First-principles data

formula, space group, system, measured, method, remark, result
tetragonal Zr3GeO8, I-42m, "Pd_Zr (4-fold site), 1 out of 12", -, HSEsol, -, computed largest energy gap near the Fermi level 3.187 eV; computed HOMO-LUMO energy gap ΔEHL 3.187 eV
Mo4S2Se3Te3, P1, "neutral Se vacancy (site 1 of 3), 24-atom cell", -, DFT-HSE06, -, computed largest energy gap near the Fermi level 0.404 eV; computed HOMO-LUMO energy gap ΔEHL 0.404 eV
rhombohedral SnSb2Te4, R-3m, "P_Sb, 1 out of 8", -, HISS, -, computed largest energy gap near the Fermi level 0.559 eV; computed HOMO-LUMO energy gap ΔEHL 0.559 eV
zinc metagermanate ilmenite, -, "Nb_Ge, doped with 12.5% niobium", -, B3LYP, -, computed largest energy gap near the Fermi level 3.356 eV; computed HOMO-LUMO energy gap ΔEHL 1.060 eV; total spin magnetic moment of the cell 1 μB; maximum local spin moment 0.554 μB
monoclinic Ba4Au2AsP, P2/m, -, -, DFT-PBEsol, -, computed largest energy gap near the Fermi level 0.521 eV; computed HOMO-LUMO energy gap ΔEHL 0.521 eV
K2HTiF7, P21/m, -, -, r2SCAN+D3(BJ), doubtful: it relaxed to a cell whose proportions differ from the given one's by over 8%, computed largest energy gap near the Fermi level 5.546 eV; computed HOMO-LUMO energy gap ΔEHL 5.546 eV
B-Ta2O5, C2/c, "Ga substituting for Ta, 12.5% Ga", "undoped Ta2O5 (Amm2): band gap = 4.0 eV (powder, diffuse reflectance)", HSE12s, -, computed largest energy gap near the Fermi level 2.944 eV; computed HOMO-LUMO energy gap ΔEHL 2.944 eV; total spin magnetic moment of the cell 2 μB; maximum local spin moment 0.753 μB
rhombohedral RaB2PbO6, R-3, "Al_B, 1 out of 8", -, DD-PBE0, doubtful, computed largest energy gap near the Fermi level 4.125 eV
In2TeS, -, nanosheet, -, DFT-PBEsol, -, computed largest energy gap near the Fermi level 0.851 eV; computed HOMO-LUMO energy gap ΔEHL 0.851 eV
tetragonal AgCd2InS4, I-42m, "Ti_In, 1 out of 5", -, DFT-HSE06, doubtful, computed largest energy gap near the Fermi level 1.294 eV
hexagonal Zn3STe2, P63mc, -, -, Hartree-Fock, -, computed largest energy gap near the Fermi level 7.226 eV; computed HOMO-LUMO energy gap ΔEHL 7.226 eV
trigonal HfTi4S10, P-3m1, -, -, HSE06+D3(BJ), -, computed largest energy gap near the Fermi level 0.804 eV; computed HOMO-LUMO energy gap ΔEHL 0.804 eV
NaSr2InBr6, R3, "neutral Br vacancy (site 2 of 2), 30-atom cell", -, DFT-HSE06, -, computed largest energy gap near the Fermi level 2.560 eV; computed HOMO-LUMO energy gap ΔEHL 1.150 eV; total spin magnetic moment of the cell 1 μB; maximum local spin moment 0.177 μB
monoclinic Cs2GeSe3, C2/m, "Sb_Se (site 1 of 3), 1 out of 18", -, DFT-r2SCAN, -, computed largest energy gap near the Fermi level 0.977 eV; computed HOMO-LUMO energy gap ΔEHL 0.977 eV
r-boron nitride, -, -, "optical gap = 5.95 eV (3-layer polytype, 8 K, micro-photoluminescence)", DFT-HSE06, -, computed largest energy gap near the Fermi level 5.405 eV; computed HOMO-LUMO energy gap ΔEHL 5.405 eV
rhombohedral Ca2AuO2Br, R-3m, "neutral H_i, 24-atom host supercell", -, SCAN, -, computed largest energy gap near the Fermi level 1.135 eV; computed HOMO-LUMO energy gap ΔEHL 0.000 eV
monoclinic SnGe5Te6, Cm, -, -, AM05, -, computed largest energy gap near the Fermi level 0.427 eV; computed HOMO-LUMO energy gap ΔEHL 0.427 eV
zinc-blende MgSe, F-43m, "Pt substituting for Mg, 1 in 27", "undoped MgSe (zinc blende, F-43m): band gap = 4.05 eV (300 K)", r2SCAN+rVV10, -, computed largest energy gap near the Fermi level 1.529 eV; computed HOMO-LUMO energy gap ΔEHL 0.000 eV
tetragonal Na4NpO5, I4/m, "P_O (6-fold site), 1 out of 20", -, DFT-HSE06, -, computed largest energy gap near the Fermi level 1.445 eV; computed HOMO-LUMO energy gap ΔEHL 0.996 eV; total spin magnetic moment of the cell 3 μB; maximum local spin moment 1.288 μB
orthorhombic Zn2NI, Pnma, -, -, DFT-HSE06, -, computed largest energy gap near the Fermi level 2.866 eV; computed HOMO-LUMO energy gap ΔEHL 2.866 eV
Ga4Al2PAs5, R3, "Bi substituting for As (site 2 of 3), 1 in 20", -, GW (G₀W₀@r2SCAN), -, computed largest energy gap near the Fermi level 1.614 eV; computed HOMO-LUMO energy gap ΔEHL 1.614 eV
Ni2ZrSnO6, R3, "neutral Zr interstitial, 40-atom cell", -, DFT-HSE06, not the ground state, computed largest energy gap near the Fermi level 0.691 eV; computed HOMO-LUMO energy gap ΔEHL 0.674 eV; total spin magnetic moment of the cell 14 μB; maximum local spin moment 1.704 μB
TlAsTe2, R3m, -, TlAsTe2 (amorphous): optical gap = 0.62 eV (300 K), TM, -, computed largest energy gap near the Fermi level 0.397 eV; computed HOMO-LUMO energy gap ΔEHL 0.397 eV
orthorhombic BaCu3InS4, Ama2, -, band gap = 2.02 eV (UV-vis diffuse reflectance), HSE12, -, computed largest energy gap near the Fermi level 2.477 eV; computed HOMO-LUMO energy gap ΔEHL 2.477 eV